First-principles data

Crystal & Space group & System & expt. & Method & Remark & Result \\
\hline
AuScSe$_2$ & No. 160 & - & - & HISS & - & calculated band gap E$_g$ 1.43 eV \\
Sc4TiN4 & I4/m & - & - & HISS & - & calculated band gap E$_g$ 0.00 eV \\
GeSnS2Te2 & P3m1 & - & - & rVV10 & without LO-TO splitting & highest optical phonon frequency at Γ 294 cm-1 \\
1T-VSe2 & P-3m1 & +0.8% biaxial strain in the (0001) plane & unstrained VSe2 (1T polytype, P-3m1): a = 3.358, c = 6.101 Å (300 K, powder X-ray diffraction) & r²SCAN+D3(BJ) & - & lattice constant a 3.428 Å; lattice parameter c 6.024 Å; mass per unit volume 5.656 g/cm^3; average nearest-neighbor distance 2.495 Å; smallest first-neighbour distance of selenium 2.495 Å; longest center-to-vertex distance in the Se coordination polyhedron 2.495 Å \\
Au$_2$Ba & No. 191 & lattice parameters set to BaCu$_2$ values & - & optB88-vdW & - & electronic DOS in a window of about ±0.2 eV centered on the Fermi energy 0.435 states/eV per atom; average v$_F$ 5.727 10⁵ m/s \\
FeSc$_5$Se$_6$ & No. 162 & lattice parameters set to Sc$_5$FeTe$_6$ values & - & rev-vdW-DF2 & - & magnetic moment per atom 0.24 μB/atom \\
Mo$_3$Se$_{12}$W & No. 2 & - & - & r2SCAN & - & mass per unit volume 6.449 g/cm^3; average nearest-neighbor distance 2.483 Å; lattice constant a 6.324 Å; cell length b 6.409 Å; lattice parameter c 9.039 Å; mean distance between the Se site and its first-shell neighbors 2.493 Å \\
Ni3Sn & P63/mmc & -0.8% biaxial strain in the (0001) plane & - & PET-OMAD-S (machine-learned potential) & - & lowest optical-branch frequency at the BZ center (negative for an imaginary mode) 103.8 cm-1 \\